Computed values

crystal; space group; experiment; functional; remark; energy of formation [eV/atom]
Co3Ni2Pt3; R3m, No. 160; -; GGA-PBEsol; doubtful: it includes the strain energy of another functional's geometry; 0.1
Bi2Ge2Te5; R3m, No. 160; Bi2Ge2Te5 (P-3m1): formation enthalpy = -210 kJ/mol (powder, 298 K, EMF of concentration cells); PET-OMAD-S (machine-learned potential); doubtful: it includes the strain energy of another functional's geometry; -0.1
WMoS2Se2; P-6m2; -; MACE-MPA-0+D3(BJ) (machine-learned potential); -; -0.8
Ag4AuCuSn2; Amm2, No. 38; -; GGA-PBEsol; -; 0.0
Ir3O8Ta; Cmmm, No. 65; -; r²SCAN; doubtful: it includes the strain energy of another functional's geometry; -1.5
CN3Sc4; Pm-3m, No. 221; -; TPSS; -; -1.6
Ga2LuO6Sc; P-3m1, No. 164; -; GGA-PBEsol; -; -2.8
NiPdSi2; P2_1/m, No. 11; -; SevenNet-l3i5 (machine-learned potential); -; -0.5
AsIn3P2; Imm2, No. 44; -; LDA; -; -0.2
alpha-PbO2-type GeO2; Pbcn; GeO2 (amorphous): formation enthalpy = -128.4 kcal/mol (298 K); MACE-MPA-0 (machine-learned potential); -; -1.7
O8ScTa2Y; P2, No. 3; -; rSCAN; -; -3.6
B8FeMo; C2/m, No. 12; -; PBE+rVV10L; doubtful: it includes the strain energy of another functional's geometry; -0.1
Mg5O7Zn2; Immm, No. 71; -; SevenNet-l3i5 (machine-learned potential); -; -2.3
AlCo3; Pm-3m, No. 221; -; GGA-PBE; -; -0.2
Sc7AlN8; C2/m; -; GGA-PBEsol; -; -1.9
Ge2Ni2O7Rb2; P-31m, No. 162; -; PBE+U; -; -1.8